DFT results

Calculations on a Ga atom occupying a Zn lattice site (site 1 of 2) in MgZn₂S₃ (P3m1, no. 156) (biaxial ε∥ = +1% in (0001) ({111} in cubic indices), 1/8 substitution) with PET-OMAD-S (machine-learned potential) yield a substitution energy E_sub of 1.1 eV.
In the lab, undoped SrSi2 (P4132) shows a band gap of 0.04 eV (infrared optical conductivity). With PBE0+D3(BJ), we obtain for a Ge atom occupying a Si lattice site in cubic SrSi₂ (1 of 16 replaced) a calculated largest spacing between adjacent energy levels near the Fermi level of 0.595 eV and a calculated energy of the lowest unoccupied state relative to the highest occupied state of 0.595 eV.
Calculations on InAl₂P₃ (Pmm2, no. 25) with PBE0 yield a calculated largest spacing between adjacent energy levels near the Fermi level of 2.913 eV and a calculated energy of the lowest unoccupied state relative to the highest occupied state of 2.913 eV.
With PET-MAD-S 1.6 (machine-learned potential), we obtain for ZrTiGeSi3 (C2) a ΔHf of -0.5 eV/atom.
With DFT (PBE), we obtain for a N atom occupying an O lattice site (6-fold site) in ordered SrHf₀.₅Ti₀.₅O₃ (I4/m, no. 87) (1 of 18 replaced) a substitution energy E_sub of 5.4 eV.
Measurements on MgO (Fm-3m) find an ionisation energy of 6.7 eV (MIES). With WC, we obtain for rock-salt MgO(001) surface (t_film = 8.4 Å) an E_vac − E_VBM of 5.2 eV.
With PET-OMat-S (machine-learned potential), we obtain for a neutral vacancy on the Mn sublattice in Mn₂Co₄GaSi (R-3m, no. 166) (vs. pure elements, 32 atoms/cell) an E_form of 1.9 eV.
Calculations on PdNiGeSi(100) surface (Pmn2₁, no. 31) (t_film = 10.0 Å) with DFT (PBE) yield a surface energy per unit area of 1.2 J m-2.
Calculations on GaAl₂PAs₂(11-20) surface (P3m1, no. 156) (t_film = 5.9 Å) with DFT (PBEsol) yield a mean NN distance of 2.394 angstrom, a film thickness t from the outermost nuclear positions of 4.518 angstrom and a shortest interatomic distance d_min of 2.325 angstrom.
With DFT (PBE), we obtain for Pd substituting for Co in RhCo (P-6m2) (12.5% Pd) a DOS within ~0.4 eV of EF of 1.183 states/eV per atom, a spin polarization around the Fermi energy of -21.64 %, a total magnetic moment per cell of 19.15 Bohr magnetons and a maximum atom-resolved spin moment of 2.020 Bohr magnetons.
Calculations on Mn₃Pt (P6₃/mmc, no. 194) with PET-OMat-S (machine-learned potential) yield a ΔHf of -0.2 eV/atom.
Calculations on Mg₃Li₂Au(10-10) surface (P-3m1, no. 164) (t_film = 8.0 Å) with DFT (PBE) yield a DOS within ~0.2 eV of EF of 0.410 states/eV per atom.